{"compound": "TiSi3O8", "space_group": "P3m1", "method": "WC", "remark": "doubtful: it includes the strain energy of another functional's geometry", "ΔHf [eV per atom]": -2.8}
{"compound": "CrTa3Te3Se5", "system": "nanosheet", "method": "DFT (r2SCAN)", "remark": "doubtful: it includes the strain energy of another functional's geometry", "ΔHf [eV per atom]": -0.6}
{"compound": "Hf3CaBa2O9", "space_group": "Amm2", "method": "DFT (LDA)", "remark": "doubtful: it includes the strain energy of another functional's geometry", "ΔHf [eV per atom]": -3.7}
{"compound": "Ga5P3As2", "space_group": "R3m", "method": "DFT-PBEsol", "ΔHf [eV per atom]": -0.4}
{"compound": "B4AlSb2As3", "space_group": "Imm2", "method": "DFT-PBE", "ΔHf [eV per atom]": 0.2}
{"compound": "Ti3HfLa4O14", "space_group": "R-3m", "method": "DFT-PBEsol", "ΔHf [eV per atom]": -3.5}
{"compound": "Li3PS2Se2", "space_group": "P-421m", "method": "DFT-PBE", "ΔHf [eV per atom]": -0.9}
{"compound": "BaSiN2", "space_group": "Cmce", "method": "RPBE", "remark": "doubtful: it includes the strain energy of another functional's geometry", "ΔHf [eV per atom]": -1.0}
{"compound": "AlGaIn4AsP5", "space_group": "Cm", "method": "PET-OMAD-S (machine-learned potential)", "ΔHf [eV per atom]": -0.3}
{"compound": "Li2AlGaO4", "space_group": "Pc", "method": "DFT (r2SCAN)", "ΔHf [eV per atom]": -2.6}
{"compound": "BiY3O4Se2", "space_group": "Amm2", "method": "DFT-PBEsol", "ΔHf [eV per atom]": -2.6}
{"compound": "Ti2GeSi3", "space_group": "P2/c", "method": "RPBE", "remark": "doubtful: it includes the strain energy of another functional's geometry", "ΔHf [eV per atom]": -0.4}
{"compound": "NaKI2", "space_group": "R-3m", "method": "PET-OMat-S (machine-learned potential)", "ΔHf [eV per atom]": -1.5}
{"compound": "beta-MoTe2", "method": "WC", "remark": "doubtful: it includes the strain energy of another functional's geometry", "ΔHf [eV per atom]": -0.2, "experiment": "formation enthalpy = -84 kJ/mol, or -0.2902 eV/atom (powder, 298.15 K, quoted from O'Hare and Hope)"}
{"compound": "Ga2AlIn5Te8", "space_group": "C2", "method": "DFT (LDA)", "ΔHf [eV per atom]": -0.2}
{"compound": "HgCd2Be2Te5", "space_group": "R3m", "method": "PET-OMAD-S (machine-learned potential)", "ΔHf [eV per atom]": -0.2}